Computed values

Calculations on ilmenite-type LiNbO3 in R-3 (+5.4% shear strain between [1-100] and [0001]) with mBJ yield a calculated VBM–CBM gap of 4.82 eV. Experimentally, unstrained LiNbO3 (R3c) has a band gap of 4.0 eV (approximate).
With MS-B86bl, we obtain for Mo4CoRh in F-43m, #216 a DOS within ~0.2 eV of EF of 0.715 states/eV per atom, a spin polarization near the Fermi level of 5.74 % and a maximum local spin moment of 1.851 μ_B.
Calculations on Pb3MnBi2O9 in P-3m1 (on the lattice of Ba3MnBi2O9) with PBEsol yield a net magnetization of 0.21 Bohr magnetons per atom.
With EAM (force field), we obtain for TiCoNiCu in Pmmm, #47 (remark: doubtful: it relaxed to a cell whose proportions differ from the given one's by over 8%; without LO-TO splitting) a maximum zone-center phonon frequency (no LO-TO splitting) of 323 1/cm.
Calculations on BaCa3Rh6Cu2 in R3m, #160 (-3.6% uniaxial strain along [0001]) with HSE06 yield a DOS within ~0.4 eV of EF of 0.577 states/eV per atom, a total energy per atom referenced to zero strain of 9.829 meV per atom and an applied uniaxial stress (σ > 0 for tension) of -4.942 GPa.
With r2SCAN-L, we obtain for AlB2-type HfB2 a mean atomic volume of 9.9 A^3/atom. Measurements on it find a volume of 9.90 Å³/atom (diffraction).
Calculations on TaV2Ge2 in P4/mbm, #127 (+1% uniaxial strain along [100]) with LDA (VWN) yield a DOS within ~0.2 eV of EF of 0.780 states/eV per atom.
With PET-MAD-S 1.6+D3(BJ) (machine-learned potential), we obtain for Cd2Hg4S3Se3 in P3m1, #156 a bulk modulus B0 of 53 GPa.